Formula	Space group	Case	Theory	Calculated smallest direct gap [eV]	measured
monoclinic Cs4TlF5	C2/m, monoclinic	-	PBEsol	4.464	-
rhombohedral Ba2BiTaO6	-	-	PBE	2.542	Ba2BiTaO6 (R-3): band gap = 3.2 eV (film, 40 nm, optical absorption)
InGaN2	P3m1	+2.4% biaxial strain in the (0001) plane	PBEsol	0.224	In0.5Ga0.5N (alloy, wurtzite, P63mc): band gap = 1.75 eV (film, 295 K, optical absorption)
orthorhombic lead metastannate (PbSnO3)	Amm2, orthorhombic	-	GW (G0W0@PBE)	3.481	PbSnO3 (Fd-3m): band gap = 2.8 eV (powder, UV-vis diffuse reflectance)
tetragonal CaPbTe2	P4/mmm, tetragonal	+0.8% (001) biaxial strain	PBE0@PBE	2.056	-
BaPbTi2O6	P4/mmm	-	GW (G0W0@PBE)	3.116	-
cubic rubidium fluoride (RbF)	Fm-3m, cubic	+2% strain along the [110] axis, no transverse cell relaxation	rSCAN	6.707	unstrained RbF (NaCl structure, Fm-3m): band gap = 10.3 eV
Sr3Ti2SnO9	P4/mmm	-	PBEsol	2.193	-
rhombohedral AgAlSSe	R3m, rhombohedral	-3% (0001) biaxial strain	revPBE+D3(BJ)	0.189	-
hexagonal Li2AgF3	P6_3/mcm, hexagonal	-	RPBE+D3	2.090	-
monoclinic B6P3AsSb2	Pm, monoclinic	-	r2SCAN+rVV10	0.706	-
InGa5PAs5	Cm	-	HSE06@PBE	0.802	-